compound  symmetry  case  theory  remark  result  experimental value
wurtzite AlN  P63mc  C substituting for N, 5.56% C  DFT-PBEsol  -  calculated widest band gap in the vicinity of the Fermi level 3.335 eV  undoped AlN (2H, P63mc): band gap = 6.2 eV (direct)
TiSiN2O  Cc  Al(Si) center, sublattice concentration 1/6  DFT-r2SCAN  -  calculated widest band gap in the vicinity of the Fermi level 2.882 eV; calculated energy gap between occupied and unoccupied states 0.000 eV  -
ordered Mg0.6Zn0.4O  R-3m  -  HSE03  -  calculated widest band gap in the vicinity of the Fermi level 4.483 eV; calculated energy gap between occupied and unoccupied states 4.483 eV  -
GeSe  -  sheet  HSEsol  -  calculated widest band gap in the vicinity of the Fermi level 1.327 eV; calculated energy gap between occupied and unoccupied states 1.327 eV  -
Cu7AgO4  R-3m  neutral Vac(Cu) center (site 2 of 3), simulation box of 24 atoms  DFT-PBEsol  -  calculated widest band gap in the vicinity of the Fermi level 0.686 eV; calculated energy gap between occupied and unoccupied states 0.000 eV  -
InGaZnO4  R3m  -  DFT-PBEsol  -  calculated widest band gap in the vicinity of the Fermi level 1.210 eV; calculated energy gap between occupied and unoccupied states 1.210 eV  InGaZnO4 (phase not stated): band gap = 3.4 eV
ordered Mg0.5Zn0.5O  P-4m2  Al(Zn) center, sublattice concentration 1/8  DFT-PBE  -  calculated widest band gap in the vicinity of the Fermi level 1.884 eV; calculated energy gap between occupied and unoccupied states 0.000 eV  Mg0.5Zn0.5O (alloy): band gap = 4.5 eV (film, metastable solid solution)
ordered RuGe0.25Si0.75  R3  -  DFT-HSE06  -  calculated widest band gap in the vicinity of the Fermi level 0.659 eV; calculated energy gap between occupied and unoccupied states 0.659 eV  -
Li3PS2Se2  C2  neutral Se vacancy, 32-atom cell  HSE06@PBE  -  calculated widest band gap in the vicinity of the Fermi level 2.904 eV; calculated energy gap between occupied and unoccupied states 2.904 eV  -
CuInS2 (copper indium sulfide)  P63/mmc  Ni(Cu) center, sublattice concentration 1/8  DFT-HSE06  doubtful  calculated widest band gap in the vicinity of the Fermi level 1.544 eV  undoped CuInS2 (I-42d): band gap = 1.53 eV (bulk)
ordered YSc0.5In0.5N2  C2/m  neutral Vac(In) center, simulation box of 32 atoms  DFT-PBE  doubtful: the moment doesn't fit the electron count, so bands are partly filled on this k-mesh  calculated widest band gap in the vicinity of the Fermi level 1.023 eV; calculated energy gap between occupied and unoccupied states 0.000 eV  -
ordered LiI0.875Br0.125  Fmmm  closely spaced dopants  AM05  -  calculated widest band gap in the vicinity of the Fermi level 4.231 eV; calculated energy gap between occupied and unoccupied states 4.231 eV  -
ordered GaSe0.25S0.75  P3m1  As(S) center (site 2 of 3), sublattice concentration 1/12  PBE+D3(BJ)  doubtful: the moment doesn't fit the electron count, so bands are partly filled on this k-mesh  calculated widest band gap in the vicinity of the Fermi level 0.739 eV; calculated energy gap between occupied and unoccupied states 0.000 eV  -
AlGa2B2N5  Imm2  -  DFT-HSE06  -  calculated widest band gap in the vicinity of the Fermi level 4.144 eV; calculated energy gap between occupied and unoccupied states 4.144 eV  -
SnHfS4  P3m1  As(S) center (site 1 of 4), sublattice concentration 1/16  HSEsol  -  calculated widest band gap in the vicinity of the Fermi level 0.923 eV; calculated energy gap between occupied and unoccupied states 0.000 eV  -
Cs2TeI6 (cesium tellurium iodide)  Fm-3m  -  DFT-PBEsol  -  calculated widest band gap in the vicinity of the Fermi level 1.144 eV; calculated energy gap between occupied and unoccupied states 1.144 eV  optical gap = 1.59 eV (UV-vis reflectance)
ordered Sc0.5Al0.5N  P4/mmm  biaxially strained by +2% in the (001) plane  DFT-HSE06  -  calculated widest band gap in the vicinity of the Fermi level 1.920 eV; calculated energy gap between occupied and unoccupied states 1.920 eV  -
AlGa2N3  Cm  -  DFT-PBEsol  -  calculated widest band gap in the vicinity of the Fermi level 2.539 eV; calculated energy gap between occupied and unoccupied states 2.539 eV  AlGa2N3 (alloy, P63mc): band gap = 4.09 eV (film, photoluminescence peak)
B1 magnesium oxide  -  neutral Vac(O) center, simulation box of 32 atoms  DFT-r2SCAN  -  calculated widest band gap in the vicinity of the Fermi level 3.713 eV; calculated energy gap between occupied and unoccupied states 3.713 eV  undoped MgO (rocksalt, Fm-3m): band gap = 7.5 eV (direct)
ordered AlIn0.5Ga0.5O3  P-3m1  neutral Vac(O) center (next to 1 Al and 3 Ga), simulation box of 30 atoms  HSE06@PBE  -  calculated widest band gap in the vicinity of the Fermi level 2.124 eV; calculated energy gap between occupied and unoccupied states 2.124 eV  -
ordered In0.5Ga0.25Al0.25P  Cm  C(P) center (site 4 of 8), dopant: C, 6.25%  DFT-r2SCAN  -  calculated widest band gap in the vicinity of the Fermi level 1.447 eV; calculated energy gap between occupied and unoccupied states 0.000 eV  undoped In0.5Ga0.25Al0.25P (alloy, F-43m): band gap = 2.25 eV (disordered alloy, at direct-indirect crossover composition)
ordered Sn0.5Si0.5C  P3m1  -  WC  -  calculated widest band gap in the vicinity of the Fermi level 0.962 eV; calculated energy gap between occupied and unoccupied states 0.962 eV  -
BiSbSeTe2  Cm  neutral Vac(Sb) center (next to 3 Se and 3 Te), simulation box of 30 atoms  DFT (LDA)  -  calculated widest band gap in the vicinity of the Fermi level 0.373 eV; calculated energy gap between occupied and unoccupied states 0.000 eV  -
ordered Cd0.5Zn0.5As2  F222  Te(As) center, sublattice concentration 1/16  DFT-r2SCAN  -  calculated widest band gap in the vicinity of the Fermi level 0.662 eV; calculated energy gap between occupied and unoccupied states 0.000 eV  -
SrBa5O6  C2/m  K(Ba) center (site 1 of 3), sublattice concentration 1/10  DFT-HSE06  doubtful: the cells may be in different spin or electronic states, so their differences needn't come from the stated change  calculated widest band gap in the vicinity of the Fermi level 3.380 eV; total spin moment per cell 1 μ_B; maximum local spin moment 0.191 μ_B  -
K2TaNbO6  Fm-3m  neutral Ta vacancy, 40-atom cell  DFT-PBE  doubtful: the moment doesn't fit the electron count, so bands are partly filled on this k-mesh  calculated widest band gap in the vicinity of the Fermi level 1.294 eV; calculated energy gap between occupied and unoccupied states 0.000 eV  undoped KTa0.5Nb0.5O3 (alloy): band gap = 3.6 eV
ordered NaCl0.5Br0.5  R-3m  -  HSE06@PBE  -  calculated widest band gap in the vicinity of the Fermi level 5.279 eV; calculated energy gap between occupied and unoccupied states 5.279 eV  -
chalcopyrite cadmium silicon arsenide  -  Al(Cd) center, sublattice concentration 1/8  DFT-PBE  -  calculated widest band gap in the vicinity of the Fermi level 0.328 eV; calculated energy gap between occupied and unoccupied states 0.000 eV  undoped CdSiAs2 (chalcopyrite, I-42d): band gap = 1.55 eV
galaxite (manganese aluminate)  -  Ag(Mn) center, sublattice concentration 1/8  r²SCAN+rVV10  doubtful: the moment doesn't fit the electron count, so bands are partly filled on this k-mesh  calculated widest band gap in the vicinity of the Fermi level 3.087 eV; calculated energy gap between occupied and unoccupied states 0.000 eV  -
SnHfO4  Cmmm  neutral Vac(O) center (next to 1 Hf and 2 Sn), simulation box of 24 atoms  TPSS  -  calculated widest band gap in the vicinity of the Fermi level 0.966 eV; calculated energy gap between occupied and unoccupied states 0.966 eV  -
zinc-blende SiGe  F-43m  neutral Si-on-Ge antisite, 32-atom cell  r²SCAN+rVV10  -  calculated widest band gap in the vicinity of the Fermi level 0.740 eV; calculated energy gap between occupied and unoccupied states 0.740 eV  Si0.5Ge0.5 (alloy, amorphous): optical gap = 1.45 eV (film, hydrogenated a-Si,Ge:H, about 50 at.% Ge, glow discharge, Tauc plot)
MnPS3  -  neutral P vacancy in a sheet, 30-atom cell  HSE03  not the ground state; doubtful: the moment doesn't fit the electron count, so bands are partly filled on this k-mesh  calculated widest band gap in the vicinity of the Fermi level 0.534 eV; calculated energy gap between occupied and unoccupied states 0.505 eV; total spin moment per cell 24.77 μ_B; maximum local spin moment 4.164 μ_B  -